DFT results

Calculations on LiSbO2 [C2/c] with HSE06@PBE yield a theoretical smallest direct gap of 3.041 eV.
With LDA, we obtain for O2 Ti1 [P6_422, No. 181] an average volume per atom of 19.1 Å3/atom. Experiment gives O2 Ti1 (P42/mnm) a volume of 10.39 Å³/atom (diffraction).
Calculations on Co1 Ir1 Si2 [P2_1, No. 4] with GGA-PBE yield an average volume per atom of 12.3 Å3/atom.
With GGA-PBEsol, we obtain for Cl1 Li1 [P6_3mc, No. 186] ([0001], [11-20] shear strain component = +1.5%) a mean nearest-neighbour (NN) spacing of 2.353 Å, a shortest Cl–X distance (X in the first shell) of 2.353 Å and a longest Cl–neighbour distance in the first coordination sphere of 2.361 Å.
Calculations on rutile HfO2 [P42/mnm] with LDA yield an average volume per atom of 12.1 Å3/atom. Experiment gives HfO2 (P21/c) a volume of 11.53 Å³/atom (diffraction).
With GGA-PBEsol, we obtain for ordered In0.2Ga0.2Al0.6P [Imm2, No. 44] ((010) biaxial strain, ε∥ = +2.4%, ε⊥ = 0) a theoretical smallest direct gap of 1.266 eV.
Calculations on Co2 Ge1 La1 Si1 [I4mm, No. 107] ((110)-plane biaxial strain: -2.25%) with GGA-PBE yield a length of lattice vector a of 4.014 Å, a c-axis lattice parameter of 10.11 Å, a density ρ of 7.297 g/cc, a mean nearest-neighbour (NN) spacing of 2.454 Å, a shortest Ge–X distance (X in the first shell) of 2.359 Å and a longest Ge–neighbour distance in the first coordination sphere of 2.359 Å.
With r²SCAN, we obtain for fluorite-type ScH2 [Fm-3m, No. 225] an E_form of -0.76 eV atom⁻¹. In the lab, ScH2 (Fm-3m) shows a formation enthalpy of -48 kcal/mol (from dissociation pressures).
With HSE06, we obtain for CuAu-ordered In0.5Ga0.5Sb [P-4m2, No. 115] a theoretical energy band gap of 0.15 eV. As measured, In0.5Ga0.5Sb (alloy, F-43m) has a band gap of 0.34 eV.
Calculations on La1 O4 Ta1 [P-4m2, No. 115] (cell parameters taken from YTaO4) with GGA-PBE yield a mean nearest-neighbour (NN) spacing of 2.147 Å and a mean distance d_avg of the 4 nearest atoms from the La site of 2.282 Å.
Calculations on Al1 O3 Sc1 [C2/c, No. 15] (under an applied pressure of 8 GPa) with SevenNet-l3i5 (machine-learned potential) yield an average volume per atom of 9.3 Å3/atom. Experimentally, Al1 O3 Sc1 (Pnma) at ambient pressure has a volume of 9.30 Å³/atom (293 K, diffraction).
Calculations on ordered Hf0.25Zr0.75O2 [Pmm2, No. 25] ([100], [010] shear strain component = +2.25%) with GGA-PBE yield a strain energy per atom of 2.852 meV per atom and a τ_shear of 3.537 GPa.
With LAK, we obtain for B1 N2 Sc1 [P3m1, No. 156] (cell parameters taken from AlBN2) a theoretical smallest direct gap of 2.640 eV.
With r²SCAN, we obtain for Ge2 Ni3 Pt1 Si2 [Pm, No. 6] an average DOS within approximately ±0.2 eV of the Fermi level of 0.274 states/eV per atom.
Calculations on Al1 Ga1 N1 P1 [P3m1, No. 156] with GGA-PBEsol yield an average volume per atom of 15.5 Å3/atom.
With PET-MAD-S 1.6 (machine-learned potential), we obtain for ordered Hf0.25Ti0.75Si [Pm, No. 6] an E_form of -0.80 eV atom⁻¹.